Calculated properties

| crystal | space group | system | theory | remark | result | experimental value |
|---|---|---|---|---|---|---|
| chalcopyrite copper aluminum selenide | - | [110] axis strained by +2.25%, remaining dimensions unchanged | LC-ωPBE | - | calculated band gap 7.07 eV | unstrained CuAlSe2 (I-42d): band gap = 2.6 eV |
| HfZr3O8 | I-42m | - | HSE06 | doubtful: it includes the strain energy of another functional's geometry | formation energy -3.57 eV per atom | - |
| Cs2K2OI2 | I4/mmm | - | WC | - | me* 0.34 m_0 | - |
| LaScS2 (lanthanum scandium sulfide) | R3m | - | r2SCAN | - | formation energy -2.22 eV per atom | - |
| InPd2Cu | Fm-3m | - | MS0 | - | formation energy -0.40 eV per atom | - |
| LiInF4 (lithium indium fluoride) | Cmmm | - | r2SCAN | - | V/N 12.0 Å3/atom | LiInF4 (Pbcn): volume = 11.54 Å³/atom (diffraction) |
| ordered HgAl0.5Ga1.5Se2 | Cm | - | mTASK | - | directionally averaged hole effective mass (harmonic mean) 0.531 m_0 | - |
| LiInSSe | I212121 | uniaxial strain ε = +3% along [100] | r²SCAN+D3(BJ) | - | strain energy per atom 1.685 meV/atom; uniaxial stress σ (positive in tension) 0.784 GPa | - |
| niobium(II) oxide (NbO) | Pm-3m | +1% (110) biaxial strain | r2SCAN | - | density 7.136 g/cc; mean nearest-neighbor separation 2.112 angstrom; shortest bond length from O to its first coordination sphere 2.112 angstrom; longest O bond length in the first coordination shell 2.130 angstrom; strain perpendicular to the (110) plane -0.701 % | unstrained NbO (Pm-3m): density = 7.3 g/cm³ (X-ray) |
| NiAl4Si (nickel aluminum silicide) | P4/mmm | - | PET-OMat-S (machine-learned potential) | - | lowest Γ-point phonon frequency excluding acoustic modes (imaginary reported as negative) 161.5 cm⁻¹ | - |
| Al2WO6 (aluminum tungsten oxide) | P-31m | - | AM05 | - | directionally averaged hole effective mass (harmonic mean) 0.810 m_0 | - |
| Ca3Bi2 | P-3m1 | - | SevenNet-0 (machine-learned potential) | without LO-TO splitting | top zone-centre optical mode 139 cm⁻¹ | - |
| In5AlP4Sb2 | P3m1 | uniaxial strain ε = -0.75% along [1-100] | LDA | - | calculated band gap 0.00 eV | - |
| Sr2LaNbO6 (strontium lanthanum niobium oxide) | R-3 | - | PBEsol | - | me* 0.85 m_0 | - |
| VTaCSe2 | P3m1 | +1.5% biaxial strain in the (11-20) plane, other dimensions held | rVV10 | - | lowest Γ-point phonon frequency excluding acoustic modes (imaginary reported as negative) 96.70 cm⁻¹ | - |
| Ti6AgGe (titanium silver germanide) | P-6m2 | with the lattice vectors of Ti6AgSn | r2SCAN | - | mean nearest-neighbor separation 2.861 angstrom; Ge-site bond length averaged over the 12 nearest neighbours 2.894 angstrom | - |